DFT results

Crystal; Space group; System; Theory; Remark; Calculated smallest direct gap [eV]; observed
IGZO (InGaZnO4); R3m, #160; -1.6% biaxial strain in the (0001) plane; HSEsol; -; 2.704; unstrained InGaZnO4 (R-3m): band gap 3.27 eV (powder, optical gap)
SnGeSiN4; Pm; +1% uniaxial strain along [100]; PBE; -; 1.677; -
lithium indium telluride (LiInTe2); P3m1, #156; -; LAK; -; 0.359; LiInTe2 (tetragonal, I-42d): band gap 1.5 eV (direct)
Pb4 S1 Se1 Te2; Pm, #6; -; rev-vdW-DF2; -; 0.584; -
ordered Ge2.5Si0.5N4; I-4, #82; +1% biaxial strain in the (001) plane; PBEsol; -; 2.142; -
fluorite cadmium fluoride; -; -; GLLB-SC; -; 6.603; smallest direct gap 8.4 eV
Cd2SSe; P-4m2; +3% biaxial strain in the (001) plane; r2SCAN; -; 1.092; -
TlSe-type thallium indium disulfide; -; +4.5% shear strain between [001] and [100]; HSE06@PBE; -; 1.435; unstrained TlInS2 (monoclinic layered, C2/c): smallest direct gap 2.28 eV (300 K, optical measurements)
Al2 Ga1 N4 Sc1; P-42m, #111; +0.75% shear strain between [001] and [100]; PBEsol; -; 3.341; -
Sr2CaWO6; Fm-3m; -; GLLB-SC; -; 5.252; Sr2CaWO6 (P21/c): optical gap 3.6 eV (at room temperature, from the onset of optical absorption)
Bi1 Ge1 Sb1 Te4; R3m, #160; +2% biaxial strain in the (0001) plane; HSE06; doubtful: the step to a band edge, which was taken from another method's bands, may not hold here; 0.275; unstrained Bi1 Ge1 Sb1 Te4 (trigonal, R-3m): band gap 0.2 eV
Be1 S1 Te1 Zn1; Cm, #8; -0.8% biaxial strain in the (001) plane; HSE06@PBE; -; 2.611; -
Al1 In1 O6 Sc2; R3, #146; -; HSE06; -; 5.530; -
boron subphosphide (B6P); R-3m, #166; -2% biaxial strain in the (10-10) plane; HSE06@PBE; doubtful: the step to a band edge, which was taken from another method's bands, may not hold here; 3.397; -
ordered Cd0.5Zn0.5Te; Cm, #8; +3% biaxial strain in the (001) plane, other dimensions held; GLLB-SC; -; 1.264; -
Mo1 Se3 Te1 W1; P3m1, #156; -1.5% uniaxial strain along [1-100]; HSE06@PBE; -; 1.677; -
Ge1 Sb2 Se4; -; isolated sheet, -0.75% biaxial strain in its plane; HSE06@PBE; -; 0.800; -
demicheleite-(I) (bismuth sulfoiodide); Pnma, #62; -4.5% uniaxial strain along [100]; HSE06@PBE; -; 2.482; unstrained BiSI (Pnma): smallest direct gap 1.63 eV (room-temperature photoluminescence peak)
Hf1 O5 W1; Pmn2_1, #31; on the lattice of TiWO5; HSE03; -; 1.984; -
zinc-blende BP; F-43m; -; PBE0; -; 5.137; BP (F-43m): smallest direct gap 4.25 eV (film, photo- and electroreflectance)
ordered W0.75Mo0.25O3; I4mm, #107; -1.5% biaxial strain in the (100) plane; PBEsol; -; 0.366; -
C3 Si1 Sn1; R3m, #160; -; LDA; -; 0.334; -
CuAu-ordered GaAs0.5P0.5; -; -1.5% biaxial strain in the (001) plane; GW (G0W0@LDA); -; 1.696; GaAs0.5P0.5 (alloy, F-43m): smallest direct gap 2.04 eV (polycrystal, 1e+17 carriers per cm³, 300 K, electroreflectance)
sinoite (disilicon dinitride oxide); -; -1.5% biaxial strain in the (010) plane; HSE06; -; 6.703; -
Al1 O8 Sc1 Ta2; P2, #3; at 12 GPa; PBEsol; -; 3.956; -
Mo1 Te6 W2; -; isolated sheet; LDA; -; 1.162; -
ordered Cd0.5Zn0.5S; R3m, #160; -; PBE0@PBE; -; 3.092; -
Al2SbAs; P-4m2; -; LDA; -; 0.595; -
Br2 Li4 Se2 Sr1; P4/mmm, #123; +0.75% uniaxial strain along [110]; HSE06@PBE; -; 3.675; -
CaCO3; Pnma; -; PBE; -; 4.756; -
wurtzite SiGe; P63mc; -; HSE06; -; 1.033; -
Cl1 Cs2 F1; P4/mbm, #127; on the lattice of Cs2FBr; HSE06@PBE; -; 5.795; -